Simulation summary

crystal, space group, system, method, result, expt.
Cu2BeSnS4, I-42m, -, r²SCAN, shear modulus 37 GPa; Young's modulus 97 GPa, -
Ca2In2S5, P-3m1, -, r²SCAN+rVV10, net spin moment 0.00 μB per atom, -
Th6Cd23, Fm-3m, -, "r²SCAN, quasi-harmonic to first order", direction-averaged linear expansion coefficient αL(300 K) computed with the r2SCAN functional 18.1 10⁻⁶/K; r2SCAN-calculated mean Grüneisen constant at room temperature 2.20; r2SCAN thermal pressure coefficient at room temperature 3.80 MPa/K, -
Ba3LaO4, R-3m, (01-12) surface, r²SCAN+rVV10, surface energy per unit area 0.75 J/m^2, -
Mg2Sn3O8, "P6_3mc, #186", -, HSE06, theoretical band gap 3.96 eV, -
(310)-oriented Hg2BeTe3 surface, "Cmc2_1, #36", -, r²SCAN, surface energy per unit area 0.18 J/m^2, -
4Hc-TaSe2, "P6_3mc, #186", -, vdW-DF3-opt2, atomic volume 21.7 Å³/atom, volume 21.75 Å³/atom (diffraction)
NaFe2Si2, I4/mmm, -, r²SCAN, D_calc 4.33 g/cm3; energy relative to competing phases 202 meV atom⁻¹; atomisation energy per atom 3.97 eV per atom; density of states at the Fermi level 0.43 per eV per atom, -
SrB2O4, Pbcn, -, Boltzmann equation in r²SCAN, "mean relative phonon linewidth at 600 K (BTE, r2SCAN) 10.87 %", -
SrNb6O16, Amm2, -, r²SCAN, atomic volume 12.9 Å³/atom, -
CaAl2O4, "Fd-3m, #227", -, DD-r²SCANH, minimum direct energy gap less the fundamental gap with the dielectric-dependent hybrid DD-r²SCANH 0.35 eV, -
(001)-oriented Y3U2Ru4 surface, "C2/m, #12", -, r²SCAN, work function φ 3.40 eV, -
Co2Si3, Pcca, -, G0W0 from r²SCAN, τe at 2 eV (G₀W₀) 7.8 fs; G₀W₀ IMFP for 2 eV electrons 3.1 nm; G₀W₀ IMFP for 5 eV electrons 1.55 nm; τh at 2 eV (G₀W₀) 5.8 fs; inelastic mean free path (IMFP) of 2 eV holes from G₀W₀ 0.5 nm, -
chalcopyrite MgSiAs2, -, -, Boltzmann equation in r²SCAN+rVV10, "relative coherence contribution to the lattice thermal conductivity at room temperature (BTE, r2SCAN) 0.65 %; r2SCAN Boltzmann-transport lattice thermal conductivity anisotropy (highest/lowest direction) at room temperature 1.00; r2SCAN BTE phonon thermal conductivity κph in the direction of poorest heat conduction at room temperature 19.75 W/(m K); mean relative phonon linewidth at room temperature (BTE, r2SCAN) 0.55 %; average lattice thermal conductivity at room temperature (r2SCAN+rVV10) 19.76 W/(m K)", -
NaGd2Se3, "C2/m, #12", -, r²SCAN, formation energy per atom -1.98 eV per atom, -
Zr4NiP, "I422, #97", -, r²SCAN, formation energy per atom -0.75 eV per atom, -